Simulation summary

Within r²SCAN, ordered In0.5Al0.25Ga0.25S [C2, monoclinic] is found to have a maximum zone-centre vibrational frequency of the computational cell of 471.0 cm⁻¹. Within r²SCAN, GaAsS4 [I-4, tetragonal] (constrained to the AlAsS4 lattice) is found to have an average nearest-neighbor distance ⟨dNN⟩ of 2.197 angstrom. Heusler NbCo2Al [Fm-3m] (+0.8% biaxial strain in the (001) plane) was studied in MACE-MPA-0 (machine-learned potential), where its minimum optical phonon frequency ω_min at the Γ point (imaginary modes negative) equals 150.3 cm⁻¹. NaAg2ScCl6 [R-3] (-2% uniaxial strain along [1-100]) was studied in HSE06 (remark: doubtful: the cell may not be fully relaxed), where its theoretical E_gap equals 4.61 eV. Within G0W0+BSE, α-lithium aluminate is found to have an Eb (lowest direct exciton) of 0.873 eV, a spectral position of the lowest-energy bright exciton of 8.874 eV and an index of refraction n at a wavelength of 589 nm accounting for electron-hole attraction of 1.771. In the lab, LiAlO2 (orthorhombic, Pna21) shows a refractive index of 1.615 (at 589 nm, greatest principal value). Within r²SCAN, rock-salt InSe [Fm-3m] (+2% uniaxial strain along [001]) (remark: without LO-TO splitting) is found to have a highest Γ-point phonon frequency of 104 cm⁻¹. Experiment gives unstrained InSe (γ (3R), R3m) a highest zone-centre phonon of 225 cm⁻¹ (single crystal, A1 nonpolar mode, Raman scattering). AlSb [F-43m] was studied in PBEsol, where its volume per atom equals 29.2 Å3/atom. In experiments on it, the volume is 28.86 Å³/atom (diffraction). HfNb2C2 [Immm] was studied in MS1, where its enthalpy of formation equals -0.67 eV/atom. Within r²SCAN, AlSc2In [P4/mmm] is found to have a volumetric mass density of 4.612 g/cm3, an average nearest-neighbor distance ⟨dNN⟩ of 3.064 angstrom, a unit cell dimension a of 4.449 angstrom, a unit-cell edge length c of 4.215 angstrom and a ⟨dNN⟩ (Al site, 12-fold coordination) of 3.092 angstrom. Sc3NiAl3Si2 [P-62m, hexagonal] was studied in PBEsol, where its bulk modulus B0 equals 114 GPa. Within optB88-vdW, ordered Cs1.5K0.5AuAs [Pm, monoclinic] is found to have an enthalpy of formation of -0.56 eV/atom. Within HISS, Hf4CuN2S [P-6m2, hexagonal] is found to have an electronic density of states near the Fermi level (within about 0.2 eV) of 0.229 states/eV per atom.